urea (CH4N2O) (P-421m) | rVV10 | volume: 8.9 Å³ per atom; vs expt.: volume 9.11 Å³/atom (293 K, diffraction)
Ge<sub>2</sub>SnSSe<sub>2</sub> (No. 5), C2 ordering, 50% unlike pairs | r2SCAN | volume: 24.3 Å³ per atom
USb2 (Pnma) | PBEsol | volume: 26.0 Å³ per atom; vs expt.: USb2 (P4/nmm): volume 26.59 Å³/atom (diffraction)
PtCu intermetallic (No. 198) | r2SCAN | volume: 13.8 Å³ per atom
MoNi<sub>7</sub> intermetallic (No. 225), (001) in-plane biaxial strain of -3% | PBEsol | volume: 10.7 Å³ per atom
MgMo<sub>5</sub>Se<sub>8</sub> (magnesium molybdenum selenide) (No. 216) | AM05 | volume: 21.1 Å³ per atom
Ga4NPAs2 (P-4m2) | MACE-MPA-0 (machine-learned potential) | volume: 19.5 Å³ per atom
Ga<sub>2</sub>AlP<sub>3</sub> (gallium aluminum phosphide) (No. 8), at p = 1 GPa | PBEsol | volume: 20.0 Å³ per atom